First-principles data

ordered Ge₀.₅Sn₂.₅N₄ (F-43m) was studied in PBEsol, where its density equals 7.291 g/cm³, its mean distance to the nearest neighbour equals 2.055 Å, its lattice constant a equals 8.917 Å and its mean distance from the Sn site to its first shell of neighbours equals 2.165 Å. Within MACE-MPA-0 (machine-learned potential), Mn₂CuSe₄ (C2/m) is found to have a lowest optical phonon at the zone centre (negative if imaginary) of 48.80 cm⁻¹. Pt₅CoFe (R3m) (+1.5% uniaxial strain along [0001], other dimensions held) was studied in r²SCAN, where its theoretical band gap equals 0.00 eV. VIr2NbO8 (Cmm2) was studied in PBEsol, where its formation energy equals -1.79 eV per atom. Within rMS-RPBEl, Al₃Cu₂Gd (P6/mmm) (remark: doubtful: it includes the strain energy of another functional's geometry) is found to have a formation energy of -0.44 eV per atom. Within PBEsol, Pb₂Au₂LaCa (P-3m1) is found to have a lowest optical phonon at the zone centre (negative if imaginary) of -32.54 cm⁻¹. Within HSE06, Y₃Ba₇S₂ (Cmmm) is found to have a density of states within about 0.4 eV of the Fermi level of 1.265 states/eV per atom. Within r²SCAN, K3SiTe3 (C2/m) is found to have a bulk modulus of 16 GPa. Within PBEsol, ZnIrLa (P-62m) is found to have a volume of 20.1 Å³ per atom. GaInSSe (Pmn2₁) (+2% biaxial strain in the (001) plane, other dimensions held) was studied in r²SCAN, where its theoretical band gap equals 1.78 eV. ordered PbGe₀.₂Sn₀.₈ (R3m) was studied in LAK, where its density of states within about 0.2 eV of the Fermi level equals 0.183 states/eV per atom. TaMn₂CoO₆ (P1) was studied in PBEsol, where its elastic Debye temperature equals 397.5 K. Within HSE06, Au₅PtMnFe (Pmm2) is found to have a magnetic moment of 1.02 μB per atom. Ta₂Mg₂O₇ (C2/m) (on the lattice of Mg2V2O7) was studied in WC, where its theoretical band gap equals 3.38 eV. Within LDA, Ag₂MgC₂O₆ (P-3) (remark: doubtful) is found to have a hole mass (harmonic mean over directions) of 2.074 m_e. Within r²SCAN, In₆P₃AsSb₂ (P3m1) is found to have a formation energy of -0.28 eV per atom. Within r²SCAN, VYNO (P4/mmm) is found to have a hole mass (harmonic mean over directions) of 0.892 m_e and a largest spin moment on one atom of 2.435 μB. Within PBEsol, Co₅Mn₄ (I4/mmm) is found to have a lowest optical phonon at the zone centre (negative if imaginary) of 114.3 cm⁻¹. Within r²SCAN, Cu₇SrO₁₂ (Im-3) is found to have a volume of 9.6 Å³ per atom. Ru₅Nb₂Ta₂ (Immm) was studied in PET-OMat-S (machine-learned potential), where its shear modulus (Hill average) equals 81.48 GPa, its Young's modulus (Hill average) equals 218.3 GPa, its Poisson's ratio (Hill average) equals 0.340, its longitudinal speed of sound in a polycrystal equals 5.244 km/s, its transverse speed of sound in a polycrystal equals 2.583 km/s and its elastic Debye temperature equals 343.3 K. Within PBEsol, Pd₆ScGe₂ (P-62m) (on the lattice of ScPd6Sn2) is found to have a bulk modulus of 102 GPa. Within r²SCAN, Ga₅Co₄Rh (P4/mmm) is found to have a magnetic moment of 0.18 μB per atom. Sr2ZrO2Te2 (I4/mmm) was studied in r²SCAN, where its volume equals 23.4 Å³ per atom. Within r²SCAN+D3(BJ), C₄H₄O₂ (P2₁) is found to have a volume of 9.8 Å³ per atom. In the lab, C4H4O2 (P21) shows a volume of 10.86 Å³/atom (298 K, diffraction).